Simulation summary

We ran hybrid DFT (HSE06) on Mo2PtNi in Pmm2, orthorhombic and found that its density of states within about 0.2 eV of the Fermi energy is 0.514 states/eV per atom, its avg. Fermi velocity vF is 4.886 10⁵ m/s, its GH is 123.5 GPa, its Hill Young's modulus EH is 323.9 GPa, its Hill-averaged Poisson ratio is 0.311 and its longitudinal sound speed in the polycrystalline material is 5.826 km s⁻¹. Experiment gives NiO (NaCl type, Fm-3m) a band gap of 4.0 eV (approximate experimental value). We ran DFT (r2SCAN) on NiO in P4_2/mmc, tetragonal and found that its theoretical bandgap energy is 0.00 eV. We ran DFT (PBEsol) on CaLa2SnC in P4/mmm, tetragonal and found that its density of states within about 0.4 eV of the Fermi energy is 0.353 states/eV per atom and its max. Γ phonon freq. (computed cell) is 421.7 cm-1. When MnCo2Zn4 in R-3m, rhombohedral is calculated with DFT (PBEsol) (remark: doubtful: the cells may differ in a second way, such as a distortion that only some of them made, so their differences needn't come from the stated change), the mean atomic volume is 12.1 Å3/atom. When PdNiSi in P4/nmm is calculated with DFT (PBEsol), the in-plane ρλ product is 24.51 10⁻¹⁶ Ω m², the ρλ figure of merit for c-axis transport is 31.01 10⁻¹⁶ Ω m², the Hill-averaged Poisson ratio is 0.339, the longitudinal sound speed in the polycrystalline material is 5.986 km s⁻¹, the transverse acoustic velocity vT in polycrystalline form is 2.957 km s⁻¹ and the Debye temperature from elastic wave velocities is 426.7 K. We ran PBEsol+DMFT on CdCo2P2 in I4/mmm, tetragonal (+1.5% equibiaxial strain in (100), other strain components zero) and found that its theoretical bandgap energy is 0.00 eV. When Cs2MgI3Br in Immm is calculated with DFT (r2SCAN), the enthalpy of formation is -1.78 eV per atom. We ran LAK on Cu2NiSiO4 in P2/m, monoclinic (-1.6% uniaxial strain parallel to [001]) and found that its maximum atom-resolved spin moment is 1.647 μB. In experiments on Ta2O5 (phase not stated), the thermal conductivity is 0.2 W/(m K) (thin film coating, photothermal displacement). We ran DFT (r2SCAN) on Ta2O5 in Pmmn, orthorhombic ((001) biaxial strain, ε = -3%) (remark: doubtful) and found that its lattice thermal conductivity at 300 K, averaged over x, y and z is 5.635 W m-1 K-1 and its mean phonon thermal conductivity κph at 300 K, excluding phonon-isotope scattering is 5.640 W m-1 K-1. When Sr2IrRhN2 in Pmmm, orthorhombic is calculated with r2SCAN+rVV10, the density of states within about 0.2 eV of the Fermi energy is 0.315 states/eV per atom. We ran DFT (PBEsol) on NaAg3Cl2I2 in C2, monoclinic and found that its softest optical mode frequency at q = 0 (negative if unstable) is 23.59 cm-1, its average electronic part of the relative permittivity is 4.177 and its n_avg (long-wavelength limit, mean over directions) is 2.044. When Zr3TaC2N2 in R-3m, rhombohedral ((0001) biaxial strain, ε = +3%) is calculated with DFT (PBEsol) (remark: without LO-TO splitting), the highest-frequency Γ mode without LO–TO splitting is 634 cm-1. In the lab, GeSe (Pnma) shows a volume of 22.57 Å³/atom (diffraction). We ran DFT (LDA) on alpha-GeSe in Pnma, orthorhombic (remark: doubtful: it relaxed to a cell whose proportions differ from the given one's by over 8%) and found that its mean atomic volume is 21.5 Å3/atom. When Sr2Sc3InO8 in Cm, monoclinic ((100) biaxial strain, ε = +0.75%) is calculated with DFT (r2SCAN) (remark: without LO-TO splitting), the highest-frequency Γ mode without LO–TO splitting is 650 cm-1. When YRhAu2 in I4/mmm, tetragonal is calculated with MACE-MPA-0 (machine-learned potential) (remark: without LO-TO splitting), the highest-frequency Γ mode without LO–TO splitting is 168 cm-1. When SrAcGaO4 in I4mm is calculated with DFT (PBEsol) (remark: without LO-TO splitting), the highest-frequency Γ mode without LO–TO splitting is 614 cm-1. When CuAgAl2O4 in P-6m2 (1 + 1 superlattice) is calculated with WC (remark: doubtful: it includes the strain energy of another functional's geometry), the enthalpy of formation is -2.10 eV per atom. We ran DFT (LDA) on HgGeS in P3m1, trigonal (+2.4% equibiaxial strain in (0001), other strain components zero) (remark: doubtful: it relaxed to a cell whose proportions differ from the given one's by over 8%) and found that its density of states within about 0.2 eV of the Fermi energy is 0.130 states/eV per atom, its strain energy Es is 6.211 meV per atom and its mean biaxial stress (tension positive) is 1.796 GPa. When hexagonal Co3N is calculated with DFT (PBEsol), the magnetization M is 0.62 μB per atom. Experiment gives InS (orthorhombic, Pnnm) a band gap of 1.9 eV. We ran DD-r2SCANH on InS in R3m, rhombohedral and found that its theoretical bandgap energy is 2.06 eV. We ran hybrid DFT (HSE06) on zincblende MgS and found that its theoretical bandgap energy is 4.52 eV. We ran DFT (r2SCAN) on Zr2CoIr3In2 in C222 (+1% biaxial strain in the (010) plane) and found that its density of states within about 0.2 eV of the Fermi energy is 0.313 states/eV per atom, its strain energy Es is 2.681 meV per atom and its mean biaxial stress (tension positive) is 2.358 GPa. We ran hybrid DFT (HSE06) on Hg3ZnS2Te2 in Pmm2, orthorhombic and found that its theoretical bandgap energy is 0.22 eV. We ran DFT (r2SCAN) on Rb4KH5 in R-3m, rhombohedral and found that its mean atomic volume is 26.1 Å3/atom. When CaCuAl in P4/nmm, tetragonal (same cell size and shape as CaPtAl) is calculated with DFT (PBEsol), the electrical resistivity at 300 K is 11.5 μΩ-cm. We ran SevenNet-0 (machine-learned potential) on Ba3HgN2O in P4/mmm, tetragonal (remark: without LO-TO splitting) and found that its highest-frequency Γ mode without LO–TO splitting is 595 cm-1. We ran DFT (LDA) on ZnCuO2 in P4/mmm, tetragonal and found that its density of states within about 0.4 eV of the Fermi energy is 0.360 states/eV per atom. We ran PET-OMat-S (machine-learned potential) on K4GaBr5 in I4, tetragonal and found that its mean atomic volume is 36.8 Å3/atom. When Mg2PbSiAs4 in I-4, tetragonal is calculated with DFT (PBEsol) (remark: without LO-TO splitting), the highest-frequency Γ mode without LO–TO splitting is 374 cm-1. When LaMoN3 in Pmc2_1, orthorhombic (+1.6% axial strain along [010] at fixed cross-section) is calculated with DFT (PBEsol), the softest optical mode frequency at q = 0 (negative if unstable) is -144.0 cm-1. When LiAlS2 in I-42d, tetragonal is calculated with DFT (PBEsol), the mean atomic volume is 19.6 Å3/atom. When Ta2Sn2S7Se in P3m1, trigonal is calculated with OFR2, the density of states within about 0.4 eV of the Fermi energy is 0.314 states/eV per atom.